Compound  Space group  Case  Functional  Remark  Result  lab value
ilmenite-type TiZnO3  R-3  rhenium-for-zinc substitution (Re(Zn)), 1 in 8  r2SCAN+rVV10  -  calculated widest gap near the Fermi level 1.774 eV; calculated gap between filled and empty levels 0.000 eV  undoped TiZnO3 (R-3): band gap = 3.1 eV
Cs3HSe2O8 phase III  -  -  DFT (LDA)  -  calculated widest gap near the Fermi level 4.043 eV; calculated gap between filled and empty levels 4.043 eV  -
orthorhombic BeSiN2  Pna21  palladium-for-beryllium substitution (Pd(Be)), 1 in 8  r2SCAN+D3(BJ)-ATM  -  calculated widest gap near the Fermi level 3.342 eV; calculated gap between filled and empty levels 0.511 eV  -
triclinic Bi4CN35  P1  -  DD-r2SCANH  doubtful  calculated widest gap near the Fermi level 2.424 eV  -
clinoenstatite-type MgGeO3  -  boron-for-germanium substitution (B(Ge)), 12.5% B  DFT (PBEsol)  doubtful  calculated widest gap near the Fermi level 2.666 eV  undoped MgGeO3 (Pbca): optical gap = 5.68 eV (polycrystal, 295 K, diffuse reflectance)
Sr3CaS4  P4/mmm  Se substituting for S (next to 6 Sr), 1 in 16  DFT (PBEsol)  -  calculated widest gap near the Fermi level 2.233 eV; calculated gap between filled and empty levels 2.233 eV  -
monoclinic ordered Hg0.5Zn0.5S  Pm  neutral vacancy on the sulfur sublattice (V(S)) (site 5 of 6), 24-atom cell  r2SCANh  -  calculated widest gap near the Fermi level 1.310 eV; calculated gap between filled and empty levels 1.310 eV  -
orthorhombic GeS2  Fdd2  -  hybrid DFT (HSE06)  -  calculated widest gap near the Fermi level 3.538 eV; calculated gap between filled and empty levels 3.538 eV  GeS2 (amorphous): optical gap = 3.07 eV (298 K, Tauc gap)
tetragonal Mg3BN3  P4/mmm  -  HSE12s  -  calculated widest gap near the Fermi level 1.275 eV; calculated gap between filled and empty levels 1.275 eV  -
monoclinic Zn5CdS5Se  Cm  neutral vacancy on the sulfur sublattice (V(S)) (site 1 of 5), 36-atom cell  DD-PBE0  -  calculated widest gap near the Fermi level 2.513 eV; calculated gap between filled and empty levels 2.513 eV  -
monoclinic Ga3In4P2As5  Cm  nitrogen-for-phosphorus substitution (N(P)) (site 2 of 2), 1 in 6  PBE0  -  calculated widest gap near the Fermi level 0.600 eV; calculated gap between filled and empty levels 0.600 eV  -
orthorhombic AlGa3InN5  Imm2  -  hybrid DFT (HSE06)  -  calculated widest gap near the Fermi level 2.473 eV; calculated gap between filled and empty levels 2.473 eV  -